First-principles data

MS2 run on AuBr (P42/ncm), sheet, 1 layer finished: EA = 3.19 eV
HSE06@PBE run on ZnGa2S4 (I-42m), (101) surface, 18.6 Å film finished: EA = 4.06 eV
r2SCAN+rVV10 run on 10H-PbI2 (P3m1), sheet, 3 layers finished: EA = 3.82 eV
DFT (PBEsol) run on VNbO₅(010) slab (Cm), thickness t = 7.4 Å finished: EA = 5.04 eV
DFT (PBE) run on zinc-blende BiIn(110) slab, thickness t = 9.7 Å finished: EA = 3.97 eV
DFT (PBEsol) run on SrF₂, (110) thin film, t ≈ 8 Å, outermost Sr atoms replaced with Ba (remark: doubtful) finished: EA = 0.70 eV
PBE0@PBE run on wurtzite GaN(101̄0) slab (P6₃mc), thickness t = 11.0 Å finished: EA = 3.35 eV; vs experiment: electron affinity = 4.06 eV ((10-10) face, scanning tunnelling spectroscopy in vacuum)
DFT (PBE) run on GaInSe₃(112̄0) slab (R3c), thickness t = 6.8 Å finished: EA = 5.02 eV
r2SCAN+D4 run on ordered H₂Mg₀.₅Cd₀.₅O₂ (C2/m), freestanding sheet, 2 layers thick finished: EA = 1.17 eV
optB88-vdW run on zinc-blende InN(110) slab, thickness t = 8.8 Å finished: EA = 4.84 eV; vs experiment: InN (P63mc): electron affinity = 5.8 eV (approximate value)
DFT (PBE) run on CaMgTe2 (P3m1), (11-20) surface, 7.1 Å film finished: EA = 2.36 eV
DFT (PBE) run on theta-Al₂O₃(001) slab, thickness t = 11.0 Å finished: EA = 3.79 eV; vs experiment: Al2O3 (amorphous): electron affinity = 3 eV